In the lab, SiO2 (C2221) shows a volume of 15.08 Å³/atom (diffraction). PET-OMat-S (machine-learned potential) predicts that orthorhombic tridymite (SiO2) (C222_1, No. 20) has a volume per atom of 16 A^3/atom.

DFT (r2SCAN) predicts that Sc5Ir4Ga (P4/mmm) (on the lattice of Sc5Co4Ga) (remark: doubtful) has an electronic density of states near the Fermi level (within about 0.2 eV) of 0.216 states/eV per atom.

DFT (PBEsol) predicts that Rb2AsSiH (P21/m) has a speed of sound (shear waves, polycrystal) of 1.616 km/s and an elastic Debye temperature θD of 179.9 K.

DFT (r2SCAN) predicts that In8Co (P-62m, No. 189) (+1.5% biaxial strain parallel to (0001)) has an electronic density of states near the Fermi level (within about 0.2 eV) of 0.417 states/eV per atom and an average in-plane normal stress (+ tensile, − compressive) of 0.844 GPa.

DFT (r2SCAN) predicts that IrCo7 (P4/mmm, No. 123) (remark: doubtful: it relaxed to a cell whose proportions differ from the given one's by over 8%) has a magnetic moment of 1.8 μB per atom.

DFT (PBEsol) predicts that ordered Mg0.25Cd0.75S0.25Te0.75 (R3m, No. 160) has an elastic Debye temperature θD of 173.1 K.

As measured, YbAs (Fm-3m) has a volume of 23.12 Å³/atom (diffraction). hybrid DFT (HSE06) gives rocksalt YbAs a volume per atom of 25 A^3/atom.

DFT (PBEsol) predicts that LaAgRb2Cl6 (Fm-3m, No. 225) (-0.75% biaxial strain parallel to (110)) has a calculated min. direct gap of 3.592 eV.

DFT (r2SCAN) gives Ta2FeBa3O9 (P-3m1, No. 164) (+3% biaxial strain parallel to (0001)) (remark: doubtful: the cells may be in different spin or electronic states, so their differences needn't come from the stated change) a largest on-site spin moment of 3.636 Bohr magnetons, a strain energy of 10.73 meV atom⁻¹ and an average in-plane normal stress (+ tensile, − compressive) of 7.020 GPa.

hybrid DFT (HSE06) predicts that BiScPb2O6 (R-3, No. 148) (under uniaxial strain of +0.75% in the [0001] direction) has a volume per atom of 14 A^3/atom.

hybrid DFT (HSE06) predicts that RuCoAg2Al6 (P3m1) (-3.6% biaxial strain in the (10-10) plane) has a calculated bandgap energy of 0.0 eV.

hybrid DFT (HSE06) gives TiPt7 (P-6m2) a calculated bandgap energy of 0.0 eV.

DFT (r2SCAN) predicts that In3Sc5 (I4/mmm, No. 139) has an electronic density of states near the Fermi level (within about 0.2 eV) of 1.116 states/eV per atom.

PET-MAD-S 1.6 (machine-learned potential) gives ordered Ba0.5Ca0.5Mg2As2 (Cmme, No. 67) a volume per atom of 25 A^3/atom.

r2SCAN50 gives Pb4SnSe2Te3 (Imm2) (+4.5% biaxial strain in the (010) plane) a calculated bandgap energy of 2.8 eV.

DFT (r2SCAN) predicts that VNaN2 (Fd-3m, No. 227) has a calculated bandgap energy of 0.8 eV.

DFT (PBEsol) gives C3Ge12Si (R3m, No. 160) an enthalpy of formation of 0.5 eV atom⁻¹.

B1WC gives AgYTe2 (P-3m1, No. 164) a calculated min. direct gap of 1.944 eV.

GW (G₀W₀@PBE) gives CuAgPb2S2F2 (P-4m2, No. 115) a calculated bandgap energy of 1.6 eV.

DFT (PBEsol) predicts that Rh2SrO6 (P-31m, No. 162) (remark: doubtful) has a volume per atom of 13 A^3/atom.

hybrid DFT (HSE06) gives PbOsF6 (R-3m) a minimum optical phonon frequency ω_min at the Γ point (imaginary modes negative) of -538.4 cm-1.

MACE-MPA-0 (machine-learned potential) predicts that Pt4TiZr2Si4 (Immm, No. 71) (ε = +2.4% along [010], all other strain components zero) has a strain energy of 8.638 meV atom⁻¹ and an applied uniaxial stress (σ > 0 for tension) of 6.859 GPa.

DFT (r2SCAN) predicts that MgGeO3 (P21/m) (-1.5% uniaxial strain along [010]) has a CBM effective mass of 0.39 m0.

PET-OMat-S (machine-learned potential) predicts that HfZr2Ni4Ge4 (Immm) (+0.5% uniaxial strain along [100]) has a volume per atom of 15 A^3/atom.